DFT results

Q: What does GFN1-xTB (tight binding) give for B3 aluminium arsenide (at p = 3 GPa)?
A: The cell volume per atom is 21 Å³/atom.
In experiments on AlAs (F-43m) at ambient pressure, the volume is 22.67 Å³/atom (diffraction).

Task: estimate the DFT-PBEsol result for orthorhombic NiSi$_2$Zr [Pmn2$_1$, no. 31].
Answer: d$_{max}$ from Ni to its first coordination shell 2.622 Å

Q: What does GLLB-SC give for rhombohedral CdMgTe$_2$ [R3m, no. 160]?
A: The computed direct band gap is 2.406 eV.

Task: estimate the WC result for monoclinic Co$_2$NiPdPt$_2$ [C2/m, no. 12] (ε$_{biax}$ = +1% in the (001) plane).
Answer: near-Fermi-level density of states (DOS, window half-width ≈ 0.2 eV) 1.116 states/eV per atom, electron spin polarization in an energy window around E$_F$ -59.56 % and highest spin moment of any atom 1.973 μ_B

Q: What does SevenNet-l3i5 (machine-learned potential) give for orthorhombic IrMoO$_5$ [Amm2, no. 38] (ε$_{biax}$ = +3% in the (001) plane)?
A: The cell volume per atom is 14 Å³/atom.

Q: What does DFT-PBEsol give for monoclinic Al$_4$NbTa [P2, no. 3] (lattice parameters set to TaNbSi$_4$ values)?
A: The nearest-neighbor distance averaged over all atoms is 2.669 Å and the mean radius of the first coordination shell around the aluminum site is 2.860 Å.

Q: What does DFT-PBEsol give for Ru7Co [P4/mmm]?
A: The cell volume per atom is 13 Å³/atom.

Q: What does SevenNet-l3i5 (machine-learned potential) give for rhombohedral AsSbSiZn [R3m, no. 160] (ε$_{biax}$ = +1% in the (0001) plane)?
A: The E(ε) − E(0) is 1.056 meV atom⁻¹ and the ⟨σ$_∥$⟩ (tension positive) is 0.672 GPa.

Task: estimate the PBE0@PBE result for wurtzite cadmium(II) sulfide [P6$_3$mc, no. 186] (+1% axial strain in the [11$\bar{2}$0] direction).
Answer: computed E$_{gap}$ 2.8 eV
When unstrained CdS (wurtzite, P63mc) is measured, the band gap is 2.42 eV (at Γ).

Task: estimate the DFT-PBE result for monoclinic GePt$_8$Si$_3$ [P2/m, no. 10] (ε$_{biax}$ = +1% in the (001) plane).
Answer: cell volume per atom 16 Å³/atom

Q: What does DFT-PBE give for orthorhombic Co$_3$Fe$_4$Mn [Cmm2, no. 35] (ε$_{biax}$ = +1.5% in the (001) plane)?
A: The lattice constant a is 2.853 Å, the length of lattice vector b is 4.095 Å, the cell parameter along the c axis is 15.91 Å, the D$_{calc}$ is 8.130 g cm⁻³, the nearest-neighbor distance averaged over all atoms is 2.442 Å and the smallest first-neighbour distance of iron is 2.439 Å.

Task: estimate the DFT-PBE result for orthorhombic GeMoSi$_7$W$_3$ [Amm2, no. 38] (ε$_{biax}$ = -3% in the (010) plane).
Answer: cell volume per atom 13 Å³/atom

Q: What does PBE+D2 give for trigonal MoSiSn [P3$_2$12, no. 153] (ε$_{biax}$ = -2% in the (0001) plane)?
A: The computed E$_{gap}$ is 0.2 eV.

Q: What does DFT-PBEsol give for hexagonal AlC$_2$V [P6$_3$mc, no. 186]?
A: The E$_f$ is 0.2 eV per atom.

Task: estimate the PBE+D3(BJ) result for Zn2PI [P3m1].
Answer: harmonic average of the effective mass of holes over crystal directions 0.247 m0

Task: estimate the mBJ result for monoclinic HgO$_3$Si [C2/m, no. 12].
Answer: m$_e$* 0.36 m0

Task: estimate the DFT-r2SCAN result for Pd2Te2SeS [P3m1] (P3m1 order with 50% unlike pairs).
Answer: near-Fermi-level density of states (DOS, window half-width ≈ 0.4 eV) 0.389 states/eV per atom

Task: estimate the DFT-PBEsol result for W3Ge2Si4 [Fmm2].
Answer: near-Fermi-level density of states (DOS, window half-width ≈ 0.2 eV) 0.124 states/eV per atom

Task: estimate the DFT-PBE result for monoclinic C$_2$GeSi$_3$ [Cm, no. 8] (remark: doubtful: it includes the strain energy of another functional's geometry).
Answer: E$_f$ 0.5 eV per atom

Task: estimate the WC+SOC result for hexagonal close-packed zinc metal.
Answer: average v$_F$ 14.57 10⁵ m/s

Q: What does PET-OMAD-S (machine-learned potential) give for monoclinic GeO$_4$Si [P2$_1$/c, no. 14] (+1.5% axial strain in the [001] direction)?
A: The cell volume per atom is 9 Å³/atom.

Task: estimate the MS2 result for NiCu2Zn [P4/mmm].
Answer: near-Fermi-level density of states (DOS, window half-width ≈ 0.2 eV) 0.267 states/eV per atom and average v$_F$ 6.469 10⁵ m/s

Task: estimate the DFT-PBE result for α-Ti [P63/mmc] (+2.25% uniaxial strain along [0001], other dimensions held) (remark: without LO-TO splitting).
Answer: ω$_{max}$(Γ) 161 cm-1

Task: estimate the DFT-PBEsol result for hexagonal Ag$_3$AsP$_2$Zn$_3$ [P$\bar{6}$, no. 174].
Answer: near-Fermi-level density of states (DOS, window half-width ≈ 0.2 eV) 0.291 states/eV per atom

Task: estimate the DFT-PBE result for tetragonal O$_6$PbSn$_2$Sr [I$\bar{4}$2m, no. 121] (+2% axial strain in the [001] direction).
Answer: computed direct band gap 1.692 eV

Q: What does PBE+D3 give for InGaAlP3 [Cm] (+0.5% uniaxial strain along [010])?
A: The computed direct band gap is 1.704 eV.

Task: estimate the DFT-PBEsol result for LiScS2 [R-3m] (-3% biaxial strain in the (0001) plane).
Answer: lowest ω$_{opt}$(Γ) (< 0 if imaginary) 205.5 cm-1 and average electronic part of the relative permittivity 7.515

Task: estimate the DFT-PBEsol result for tetragonal O$_8$SiSnZn$_4$ [I$\bar{4}$, no. 82] ((110) plane strained biaxially by -1.5%, remaining dimensions unchanged).
Answer: nearest-neighbor distance averaged over all atoms 1.826 Å, smallest first-neighbour distance of zinc 1.918 Å and d$_{max}$ from Zn to its first coordination shell 1.978 Å

Q: What does DFT-PBE give for a sheet of WReS4?
A: The workfunction is 4.3 eV.

Task: estimate the PBEsol+U result for orthorhombic HfO$_8$Ti$_2$Zr [C222, no. 21] (ε$_{biax}$ = -1.5% in the (001) plane).
Answer: E(ε) − E(0) 3.528 meV atom⁻¹ and ⟨σ$_∥$⟩ (tension positive) -2.960 GPa

Task: estimate the mBJ result for rhombohedral GeMg$_2$O$_6$Si [R3, no. 146].
Answer: harmonic average of the effective mass of holes over crystal directions 2.708 m0

Q: What does DFT-PBEsol give for LiNbO3-type FeO$_3$Ti (ε$_{biax}$ = +1% in the (0001) plane)?
A: The highest spin moment of any atom is 3.393 μ_B.
Experiment gives unstrained FeO3Ti (R-3) an ordered moment of 4 μB (for Fe, approximate, neutron diffraction).